Computed values

1. SrEu in Cmmm: PBEsol+U average volume per atom 47.8 Å³ per atom
2. monoclinic Sn₄SSeTe₂ in Pm, +1.6% biaxial strain in the (001) plane: r2SCAN meta-GGA average volume per atom 30.9 Å³ per atom
3. Sn2WMoSe8 in Imm2, -1.2% uniaxial strain along [001]: r²SCAN+rVV10 average volume per atom 23.1 Å³ per atom
4. ZrTi7N4 in Cm, +2% biaxial strain in the (001) plane: GGA-PBEsol average volume per atom 12.8 Å³ per atom
5. rhombohedral ordered AlP₀.₂As₀.₈ in R3m: GGA-PBEsol average volume per atom 22.4 Å³ per atom
6. triclinic H₂TeO₃ in P1: r2SCAN meta-GGA average volume per atom 11.1 Å³ per atom
7. B1 LiF: GGA-PBEsol average volume per atom 8.0 Å³ per atom; vs expt.: volume = 8.17 Å³/atom (diffraction)
8. tetragonal RbAgCuBr₄ in I4̄m2: PET-OMat-S (machine-learned potential) average volume per atom 37.0 Å³ per atom
9. orthorhombic Mn₂Fe₂PtNi₃ in Amm2, +0.5% uniaxial strain along [100]: GGA-PBEsol average volume per atom 11.9 Å³ per atom
10. orthorhombic Sc₂InAlN₄ in Pmmm, +1.5% biaxial strain in the (001) plane: PET-OMat-S (machine-learned potential) average volume per atom 11.5 Å³ per atom
11. monoclinic TiPtTe₄ in P2/m: rev-vdW-DF2 average volume per atom 26.6 Å³ per atom
12. AgCrS2 in R3m, +2% uniaxial strain along [0001]: GGA-PBE average volume per atom 18.5 Å³ per atom; vs expt.: unstrained AgCrS2 (R3m): volume = 17.93 Å³/atom (4 K, diffraction)